DFT results

Within r2SCAN meta-GGA, full-Heusler Ni₂ScSn is found to have a cell volume per atom of 15 A^3/atom. Experimentally, it has a volume of 15.10 Å³/atom (diffraction).
As₄Ga₄HgSe (space group R3m) was studied in G0W0@r2SCAN (with r2SCAN's spin-orbit coupling added), where its calculated spin-orbit-corrected G0W0 minimum direct gap equals 0.88 eV and its calculated energy difference between the lowest direct and fundamental quasiparticle gaps (G₀W₀ including spin–orbit coupling) equals 0.00 eV.
Li3Cd2SbO6 (space group C2/m) was studied in r2SCAN meta-GGA, where its ΔEf equals -1.7 eV per atom.
Al₄S₇Zn (space group Pmn2₁) was studied in HSE06 hybrid DFT, where its calculated E_gap equals 4.2 eV.
Within r2SCAN meta-GGA, MgRu₂Sc₃ (space group P4/mmm) is found to have a γ (most stable face and termination) of 0.82 J/m².
chalcopyrite BCuSe₂ was studied in DFT (PBEsol), where its rigidity modulus equals 53 GPa and its modulus of elasticity in tension equals 136 GPa.
Ge₆Mn₆Sm (space group P6/mmm) was studied in r2SCAN meta-GGA (remark: 4f moments left out), where its magnetic moment per atom equals 0.0 μB per atom.
Cu₁₆InNi₄₇ (space group I4/mmm) was studied in r2SCAN meta-GGA (remark: the magnetic order is undecided), where its maximum atomic magnetic moment μ_max equals 0.63 μ_B, its μ_0M_s equals 0.43 T and its magnitude of the spin polarisation P at the Fermi energy equals 58 %.
Within HSE06 hybrid DFT, titanium(IV) oxide (space group P3̄m1) is found to have a calculated E_gap of 4.3 eV. As measured, TiO2 (phase not stated) has a band gap of 3.03 eV (0 K, direct).
Within r2SCAN meta-GGA, the (112) surface of CaCu2Sn2 (space group P4/nmm) is found to have a specific surface energy of 0.8 J/m².
A (102̄) slab of ordered Sc₃Te₀.₅Se₁.₅ (space group P2₁/m) was studied in r2SCAN meta-GGA, where its work function Φ equals 3.5 eV.
The (001) surface of Mg7Hg4Zn4GeS16 (space group I-4) was studied in r2SCAN meta-GGA, where its specific surface energy equals 0.5 J/m².
BGeTa₄ (space group P4/nbm) was studied in r2SCAN meta-GGA, where its rigidity modulus equals 150 GPa and its modulus of elasticity in tension equals 371 GPa.
AgHoSe₂ (space group P2₁2₁2₁) was studied in HSE06 hybrid DFT (remark: 4f levels left out), where its calculated Eg (direct) equals 1.95 eV and its calculated electronic band gap Eg with SOC included equals 1.93 eV.
Within r2SCAN meta-GGA, AgCdCuSiTe₄ (space group I4̄) is found to have a cell volume per atom of 30 A^3/atom.
Within r2SCAN meta-GGA, a (112̄2) slab of Al₉FeMg₃Si₅ (space group P6̄2m) (no spin) is found to have a specific surface energy of 1.1 J/m².
Within r2SCAN meta-GGA, a (112̄3) slab of AlFe₄Si₃ (space group R3) is found to have a specific surface energy of 2.0 J/m².
Within r2SCAN+U, trirutile cobalt(II) tantalate is found to have a bulk modulus B of 207 GPa.
Within DFT (PBEsol), a (211) slab of tantalum tetratelluride (space group P4/mcc) is found to have a specific surface energy of 0.3 J/m².
Within r2SCAN meta-GGA, a (001) slab of Ge₂Mg₂Rh (space group C2/m) is found to have a work function Φ of 4.3 eV.
Within HSE06 hybrid DFT, BaS₅Sn₂ (space group Pccn) is found to have a calculated E_gap of 2.5 eV. In the lab, BaS5Sn2 (orthorhombic) shows a band gap of 2.35 eV (single crystal, approximate value).
GaNTa₂ (space group P6₃/mmc) was studied in r2SCAN meta-GGA, where its cell volume per atom equals 14 A^3/atom.
Within r2SCAN+rVV10, L11 silver antimony ditelluride is found to have a ΔEf of -0.1 eV per atom. In experiments on AgSbTe2 (Fm-3m), the formation enthalpy is -44.5 kJ/mol (298 K, EMF).
CrCoPt2 (space group P4/mmm) was studied in r2SCAN meta-GGA, where its rigidity modulus equals 112 GPa and its modulus of elasticity in tension equals 281 GPa.